| formula | symmetry | method | result | experiment |
|---|---|---|---|---|
| HgCdO2 | C2/m | r2SCAN | elastic stiffness constant C11 113 GPa; elastic stiffness constant C12 55.1 GPa; elastic stiffness constant C13 85.0 GPa; elastic stiffness constant C22 103 GPa; elastic stiffness constant C23 71.6 GPa; elastic stiffness constant C33 266 GPa | - |
| CuMnVS4 | Imma | r2SCAN | 3p-projected electron count per S site in the occupied bands 4.7; E_F-referenced center of mass of the occupied S 3p partial DOS -3.84 eV | - |
| ZnIn2SnO6 | R3 | r2SCAN | V_zz at the Zn nucleus 3.51 ×10²¹ V/m²; η of the EFG at Zn 0.00; magnitude of C_Q(Zn) 10.4 MHz; position of the highest-frequency peak in the zinc NQR spectrum 3.11 MHz; V_zz at the Sn nucleus 3.23 ×10²¹ V/m²; η of the EFG at Sn 0.00 | - |
| La5Ir19P12 | P-62m | r2SCAN | 5d-projected electron count per La site in the occupied bands 2.4; E_F-referenced center of mass of the occupied La 5d partial DOS -3.93 eV; 4f-projected electron count per La site in the occupied bands 0.3; E_F-referenced center of mass of the occupied La 4f partial DOS -2.70 eV; 5d-projected electron count per Ir site in the occupied bands 7.8; E_F-referenced center of mass of the occupied Ir 5d partial DOS -3.95 eV | - |
| Ir2TiGe | I4/mmm | r2SCAN | mean interband ε″ (800–2500 nm) 30 | - |
| Ta2Mn3Fe | P63/mmc | r2SCAN | compression modulus 167 GPa | - |
| LuScO2I2 | C2/m | HSE06 | calculated band gap 3.47 eV | - |
| Mn2HfF8 | C2/m | r²SCAN+U | mean atomic spin moment of manganese including its induced spin density 5 μ_B | - |
| Na2Li3CoO4 | Pnnm | HSE06 | calculated minimum direct band gap 3.30 eV | - |
| SrPd5Sn3 | Cmcm | r2SCAN | real part ε_1 of the complex permittivity for 633 nm light -7.1; optical dielectric constant (imaginary part, 633 nm) 14 | - |
| Zr3Rh2PdIn2Al | Amm2 | r2SCAN | G-modulus 53.5 GPa; Young's modulus 142 GPa; lateral contraction ratio ν 0.33; calculated density 8.40 g/cm³; bulk modulus B 136 GPa; elastic anisotropy index Aᵁ 1.1 | - |
| Cs2AgLaBr6 | Fm-3m | r²SCAN+rVV10 | formation energy per atom -1.83 eV per atom | - |
| calcium metagermanate garnet | - | r2SCAN | V/N 12.1 A^3/atom | CaGeO3 (Pnma): volume = 10.32 Å³/atom (diffraction) |
| LuNi4Au | F-43m | r²SCAN with spin–orbit coupling | lutetium orbital moment m_orb for S ∥ a -0.003 μ_B; nickel orbital moment m_orb for S ∥ a 0.031 μ_B | - |
| Y4CSeS2 | P2/m | r2SCAN | intraband plasma frequency 3.41 eV; √⟨v_F²⟩ 5.80 ×10⁵ m/s; ρ_0λ product 25.9 ×10⁻¹⁶ Ω m²; smallest principal plasma frequency 2.93 eV; largest intraband plasma frequency 3.80 eV; best-axis ρλ 21.3 ×10⁻¹⁶ Ω m² | - |
| Y8As3PTe4 | R-3m | r²SCAN+rVV10 | spectral position of the reflectivity minimum 710 nm; reflectance R(λ_dip) 19 % | - |